DFT results

We ran r²SCAN on CaCu2SiS4 [I-42m, no. 121] (uniaxial ε_[100] = +1.6%, ε_⊥ = 0) (remark: without LO-TO splitting) and found that its maximum zone-center phonon frequency (no LO-TO splitting) is 507 1/cm.
We ran GGA-PBEsol on ScHfTi2C4 [P2/m, no. 10] and found that its bulk modulus B is 233 GPa.
When LuNbSe4 [C2/c, no. 15] is calculated with r²SCAN, the heat of formation is -1.23 eV atom⁻¹.
We ran r²SCAN on BaSrCu2As2 [P-3m1] (on the lattice of BaSrPt2As2) and found that its average DOS within approximately ±0.2 eV of the Fermi level is 0.163 states/eV per atom.
We ran PBEsol+DMFT on Sr4CoCuAg2N2 [I4/mmm, no. 139] and found that its theoretical band gap is 0.00 eV.
When AgNbO3 [P4mm, no. 99] is calculated with SevenNet-0 (machine-learned potential), the heat of formation is -1.78 eV atom⁻¹.
When CdP2 [Pna2_1, no. 33] is calculated with PET-OMat-S+D3(BJ) (machine-learned potential), the heat of formation is -0.06 eV atom⁻¹.
When ZrNbSiC [P6_3mc, no. 186] (same cell size and shape as ZrNbAlC) is calculated with GGA-PBEsol, the phonon resistivity ρ_ph perpendicular to c at T = 300 K is 20.27 μΩ-cm, the ρ_ph(300 K) along c is 55.13 μΩ-cm, the total EPC strength λ is 0.537 and the mean free path of electrons at 300 K is 5.493 nm.
When ZrRh2 [Fd-3m, no. 227] is calculated with vdW-DF-cx, the heat of formation is -0.61 eV atom⁻¹.
When LaTi2Ir3 [P4/mmm, no. 123] is calculated with LAK, the theoretical band gap is 0.00 eV.
When Heusler ZrAu2In [Fm-3m, no. 225] is calculated with r²SCAN, the theoretical band gap is 0.00 eV.
When PdNi2ZnCd2 [I4mm, no. 107] is calculated with r²SCAN, the mean atomic volume is 14.4 A^3/atom.
When In5N2PAs2 [Cm] is calculated with r²SCAN, the mean radius of the first coordination shell around the indium site is 2.348 angstrom.
When Ni5Al4Si [P4/mmm] is calculated with r²SCAN (remark: without LO-TO splitting), the maximum zone-center phonon frequency (no LO-TO splitting) is 373 1/cm.
When TaSi3C4 [R3m, no. 160] is calculated with GGA-PBEsol, the average DOS within approximately ±0.2 eV of the Fermi level is 0.333 states/eV per atom.
We ran GGA-PBEsol on Y2Cu2Te3S [Cm] (remark: doubtful: the gap is so narrow that the bands may be inverted) and found that its m_e* is 0.44 mₑ.
Experimentally, GaSe (P-6m2) at ambient pressure has a thermal conductivity of 2 W/(m K) (single crystal, along c, 300 K, read from curves of Guseinov & Rasulov 1966). Experimentally, GaSe (phase not stated) at ambient pressure has a thermal conductivity of 9 W/(m K) (in the basal plane). When β-GaSe [P63/mmc] (at 1 GPa) is calculated with r2SCAN+D3(BJ), the mean κ_lat (T = 300 K) is 18.16 W/m·K, the lattice thermal conductivity κ_⊥ (normal to c) at 300 K is 25.55 W/m·K, the c-axis phonon thermal conductivity κ_ph at T = 300 K is 3.400 W/m·K and the lattice thermal conductivity (κ_xx + κ_yy + κ_zz)/3 at 300 K with one isotope per element is 19.20 W/m·K.
We ran HSE12 on Ba3Sr3O2Se4 [C2, no. 5] and found that its theoretical minimum vertical band gap is 3.389 eV.
We ran mBEEF on Sr2BaPbS4 [P2/m, no. 10] and found that its m_h* (harmonic average over directions) is 0.857 mₑ.
We ran SG4 on Ta2AlGaB2 [Pm] and found that its mean atomic volume is 12.4 A^3/atom.
When TaTi2W3C3 [P3m1, no. 156] is calculated with HSE (remark: doubtful: it includes the strain energy of another functional's geometry), the heat of formation is -0.48 eV atom⁻¹.
We ran GGA-PBEsol on Be4SO3 [Amm2, no. 38] ((001)-plane biaxial strain: -2%) (remark: without LO-TO splitting) and found that its maximum zone-center phonon frequency (no LO-TO splitting) is 920 1/cm.
When Na4SiCN4 [C2/m] is calculated with GGA-PBEsol, the mean atomic volume is 14.2 A^3/atom.
We ran r2SCAN+D4 on Li2TlGaSe4 [I-4, no. 82] and found that its average high-frequency dielectric constant is 6.243 and its zero-frequency electronic refractive index (directional average) is 2.498.
When PtCu [Pmmn] is calculated with GGA-PBEsol, the average DOS within approximately ±0.2 eV of the Fermi level is 0.875 states/eV per atom, the Fermi velocity averaged over the Fermi surface is 3.477 10⁵ m/s, the VRH shear modulus G is 61.28 GPa, the Hill-averaged Young's modulus is 168.5 GPa, the VRH Poisson's ratio is 0.375 and the polycrystalline longitudinal elastic wave velocity v_l is 4.365 km s⁻¹.
We ran SG4 on SrYAu2Zn2 [C2/m, no. 12] and found that its average DOS within approximately ±0.4 eV of the Fermi level is 0.649 states/eV per atom.
When hcp Cd is calculated with GGA-PBEsol (remark: doubtful: it relaxed to a cell whose proportions differ from the given one's by over 8%), the average DOS within approximately ±0.2 eV of the Fermi level is 0.281 states/eV per atom, the Fermi velocity averaged over the Fermi surface is 11.82 10⁵ m/s, the polarization-averaged intraband plasma energy is 8.103 eV, the basal-plane Drude plasma energy ħω_p is 7.565 eV, the intraband plasma frequency ω_p (E ∥ c) is 9.085 eV and the ⟨ρλ⟩ (orientational average) is 10.76 10⁻¹⁶ Ω m².
We ran LAK on VSiC2 [Pmn2_1, no. 31] and found that its theoretical band gap is 0.00 eV.
We ran GGA-PBEsol on ZnScInSSe3 [P1] (remark: without LO-TO splitting) and found that its maximum zone-center phonon frequency (no LO-TO splitting) is 341 1/cm.
When ZrTe [P4/nmm, no. 129] is calculated with GGA-PBEsol (remark: doubtful), the linear thermal expansion coefficient parallel to the c axis at 300 K is 15.73 ×10⁻⁶ K⁻¹.
When Ga3Al2N2P3 [I-4m2, no. 119] is calculated with PET-MAD-S 1.6 (machine-learned potential), the VRH shear modulus G is 68.67 GPa, the Hill-averaged Young's modulus is 170.8 GPa, the elastic stiffness c11 is 214.5 GPa, the elastic stiffness c12 is 37.92 GPa, the elastic stiffness c13 is 81.56 GPa and the elastic stiffness c33 is 169.3 GPa.
When Lu4NbV3Si4 [I-42m, no. 121] is calculated with SevenNet-l3i5 (machine-learned potential), the lowest zone-center optical phonon frequency (negative if imaginary) is 75.28 1/cm.